DFT results

Crystal; Symmetry; System; experiment; Theory; Remark; Result
VFeNiPt; P4/mmm, #123; superlattice with 1/1 periodicity; -; GGA-PBEsol; doubtful; cell volume per atom 12.3 Å^3/atom
TiTaBi; P4/nmm, #129; -; -; HSE; -; theoretical band-gap energy 0.00 eV
ordered In₀.₂₅Al₀.₅Ga₀.₂₅As₀.₂₅P₀.₂₅Sb₀.₅; P1, #1; superlattice with 2/2 periodicity; -; GGA-PBEsol; -; heat of formation -0.22 eV atom⁻¹
silver gallium diselenide; P4̄m2, #115; -; -; SevenNet-0+D3(BJ) (machine-learned potential); -; "Hill shear modulus 10.10 GPa; Hill-averaged Young's modulus 28.48 GPa; elastic constant C11 74.71 GPa; elastic constant C12 30.69 GPa; elastic constant C13 48.54 GPa; elastic constant C33 77.12 GPa"
NbAl; P4/mmm; -; -; PBEsol+DMFT; -; "max. long-lived d moment (PM state) 0.093 Bohr magnetons; largest instantaneous d-shell moment m_inst 1.716 Bohr magnetons; effective mass enhancement 1.100"
RhAl₂; Fm3̄m, #225; -; -; r²SCAN; -; cell volume per atom 16.5 Å^3/atom
IrPtSi₂; P2₁/c, #14; superlattice with 2/2 periodicity; -; GGA-PBEsol; -; cell volume per atom 14.5 Å^3/atom
In₃Ga₃As₂Sb₄; C222, #21; superlattice with 1/1 periodicity; -; MACE-MPA-0 (machine-learned potential); -; cell volume per atom 24.5 Å^3/atom
Nb2Ta2AlGa; P-6m2; 1 + 1 superlattice; -; GGA-PBEsol; -; DOS within ~0.4 eV of EF 0.725 states/eV per atom
ordered CoAlSi₀.₅Ge₀.₅; P4mm, #99; superlattice with 1/1 periodicity; -; GGA-PBEsol; -; cell volume per atom 13.4 Å^3/atom
LaCl₂I; P2₁/m, #11; -; -; HSE; -; electron effective mass m* 1.09 m₀
HoTiGe; P4/nmm, #129; -; ordered moment = 10 μB (for Ho, 2 K, neutron powder diffraction); r²SCAN; -; "DOS within ~0.4 eV of EF 1.109 states/eV per atom; spin polarisation near the Fermi level -36.44 %; largest on-site spin moment 4.093 Bohr magnetons"
ordered CsPbAs₀.₅P₀.₅; R3m, #160; superlattice with 1/1 periodicity; -; r²SCAN; -; heat of formation -0.43 eV atom⁻¹
Cu₄InSb; F4̄3m, #216; -; -; M06-SX; -; theoretical band-gap energy 0.00 eV
ordered Cs₀.₅Rb₀.₅AgCdSe₂; P4̄m2, #115; superlattice with 1/1 periodicity; -; HSE; -; heat of formation -0.80 eV atom⁻¹
CaMg₂Sb₂; I4/mmm, #139; -; -; SG4; -; "reflectivity R(λ = 589 nm) 49.26 %; index of refraction at 589 nm 4.546; k (589 nm) 2.253; index of refraction at 193 nm 0.609; k (193 nm) 2.098"